Calculated properties

formula & symmetry & system & theory & remark & result & experiment \\
\hline
indium zinc oxide (amorphous, 1 In per 5 Zn) & - & Zn atom (bonded to 4 O at 1.92 to 2.02 Å), pristine structure from quench run 1 & r2SCAN with semicore states & such values missed their lab check; a learned potential made the glass & quadrupole coupling C_Q of ⁶⁷Zn -18.2 MHz & - \\
Co(CH3NC(CH3)NCH2)(Me-amd) adsorbed on Co(0001) & - & Me-amd: N,N'-dimethylacetamidinate & r2SCAN+rVV10//rev-vdW-DF2 & the same calculation in rev-vdW-DF2 missed its lab check; its magnetic state may differ from rev-vdW-DF2's & formation energy (against Co(s), CH4(g), NH3(g) and H2(g)) 9.06 eV & - \\
hydrolytic splitting of the Ge–Ge bond of the Ge model cluster Ge(GeH3)(OH)2-GeH3 in water with the help of HF & - & 3 extra explicit H2O, [etchant] = 1 M, direct route, no adduct & r2SCAN-D4/SMD//B3LYP-D4 & this method missed its lab check; ωB97M-V's barriers for Ge and SiGe are far above those from measured etch rates & Gibbs energy barrier at 25 °C (largest rise from the reactants or any minimum reached first) 129.9 kJ/mol; log10 of the Eyring rate per bond in s⁻¹ (25 °C, 1 mol/L of etchant) -10.0 & - \\
substrate-free Hf0.5Zr0.5O2 film 8 cation layers thick, cut parallel to the (-101) plane of the monoclinic P21/c crystal & - & alternating Hf/Zr layers, coverage of 1 H2O per 35 Å² surface cell on each side & one-shot HSE06 on r2SCAN+rVV10 orbitals and geometries & not checked against measurements; sensitive to the arrangement of H; the k-mesh can miss a band edge & ionisation energy (mean of both faces) 7.72 eV; electron affinity (mean of both faces) 2.12 eV; theoretical band gap (counting any surface states) 5.6 eV & - \\
AlN & P63mc & ordered alloy with B substituting for 1 of 8 Al atoms, wurtzite phase, neutral Al7BN8 cell with P3m1 symmetry, under uniaxial tensile stress in the [0001] direction & r2SCAN & - & true tensile stress (at 8.8% tensile strain) 27.8 GPa & - \\
Ni & Fm-3m & Cd solute atom at the (100) surface, surface: vicinal (9 -1 1) (no reconstruction), step-edge direction: [011], terrace width: 11.0 Å, coverage: 1 Cd per 7.3 Å of step & PBEsol & not checked against measurements & binding energy to the step (from its best terrace site to its best step site, positive if it gathers at steps) 0.10 eV; change in the step energy per length (on moving the Cd from the terrace to the step) -13 meV/Å; log10 of the ratio of its best step site's occupancy to its best terrace site's (dilute Boltzmann estimate at 25 °C) 1.6; log10 of the ratio of its best step site's occupancy to its best terrace site's (dilute Boltzmann estimate at 200 °C) 1.0; log10 of the ratio of its best step site's occupancy to its best terrace site's (dilute Boltzmann estimate at 400 °C) 0.7 & - \\
Mg3Au & P63cm & - & r2SCAN & - & lattice constant a 8.058 Å; lattice constant c 8.482 Å & a = 8.072, c = 8.488 Å \\
beta-Si3N4 & P63/m & P on Si's site next to interstitial H, charge -1, spin 1/2, about C1 symmetry, nucleus: N with 3 Si at 1.72 to 1.74 Å, 3.0 Å from the atom with the most spin & DD-PBE0 on HSE06 geometries & this charge is never the stable one & isotropic ¹⁴N hyperfine coupling a 4.63 MHz; axial ¹⁴N hyperfine coupling b (A∥ = a + 2b) 1.91 MHz; quadrupole coupling eQVzz/h of ¹⁴N -2.45 MHz; net spin on the atom (in its Voronoi cell) 0.044 electrons & - \\